Simulation summary

crystal & space group & case & functional & result & experiment \\
\hline
VW2N3 & P-6m2 & - & GGA-PBEsol & cell length a 2.819 Å; cell parameter along the c axis 8.337 Å; theoretical density 13.33 g cm⁻³; mean nearest-neighbor separation 2.129 Å & - \\
Sr2HfTiO6 & I4/m & - & GGA-PBEsol & cell length a 5.600 Å; cell parameter along the c axis 8.042 Å; theoretical density 6.551 g cm⁻³; mean nearest-neighbor separation 2.098 Å & - \\
Ba2LuNbO6 & P4/mmm & pressurized to 6 GPa & GGA-PBE & cell length a 4.176 Å; cell parameter along the c axis 8.320 Å; theoretical density 7.306 g cm⁻³; mean nearest-neighbor separation 2.191 Å; avg. NN distance at the Lu site (6 neighbors) 2.138 Å & - \\
PtPd2Cd & C2/m & +0.75% biaxial strain parallel to (100) & GGA-PBEsol & cell length a 9.129 Å; lattice parameter b 2.855 Å; cell parameter along the c axis 4.915 Å; theoretical density 13.72 g cm⁻³; mean nearest-neighbor separation 2.762 Å; shortest Pt nearest-neighbour distance 2.754 Å & - \\
CsVAs2O8 & C2/m & - & PBE+U & cell length a 8.573 Å; lattice parameter b 5.409 Å; cell parameter along the c axis 9.100 Å; ∠(a, c) of the conventional cell 94.70 degrees & - \\
K4NaCl5 & C2/m & -1% biaxial strain in the (001) plane & GGA-PBE & cell length a 14.46 Å; lattice parameter b 4.347 Å; cell parameter along the c axis 10.87 Å; theoretical density 1.990 g cm⁻³; mean nearest-neighbor separation 3.039 Å; shortest K nearest-neighbour distance 3.100 Å & - \\
Cs2AgTaS4 & Fddd & - & r²SCAN & cell length a 5.992 Å; lattice parameter b 14.29 Å; cell parameter along the c axis 24.88 Å; theoretical density 4.256 g cm⁻³; mean nearest-neighbor separation 2.648 Å & a = 5.976, b = 14.098, c = 24.61 Å (diffraction, on the paper's own axes) \\
In2Ga5P7 & R3m & -1.5% biaxial strain parallel to (0001) & GGA-PBE & cell length a 3.923 Å; cell parameter along the c axis 69.00 Å; theoretical density 4.308 g cm⁻³; mean nearest-neighbor separation 2.396 Å; shortest Ga nearest-neighbour distance 2.369 Å; largest Ga–ligand distance in the first coordination shell 2.397 Å & - \\
Cr2Nb2C3Si & P3m1 & - & DFT-LDA & cell length a 3.006 Å; cell parameter along the c axis 21.75 Å; theoretical density 6.906 g cm⁻³; mean nearest-neighbor separation 2.129 Å & - \\
HfSnO4 & Cmmm & +2% uniaxial deformation along [010] & GGA-PBEsol & cell length a 6.786 Å; lattice parameter b 6.961 Å; cell parameter along the c axis 3.176 Å; theoretical density 7.997 g cm⁻³; mean nearest-neighbor separation 2.075 Å; shortest O nearest-neighbour distance 2.062 Å & - \\
ZrTiWSi6 & P2 & +1.5% biaxial strain parallel to (001) & r²SCAN & cell length a 4.847 Å; lattice parameter b 6.688 Å; cell parameter along the c axis 4.771 Å; theoretical density 6.080 g cm⁻³; mean nearest-neighbor separation 2.582 Å; shortest W nearest-neighbour distance 2.594 Å & - \\
Pb2GaVO6 & P4/mmm & pressurized to 4 GPa & GGA-PBE & cell length a 3.881 Å; cell parameter along the c axis 7.826 Å; theoretical density 8.891 g cm⁻³; mean nearest-neighbor separation 2.054 Å; shortest Pb nearest-neighbour distance 2.664 Å; largest Pb–ligand distance in the first coordination shell 2.850 Å & - \\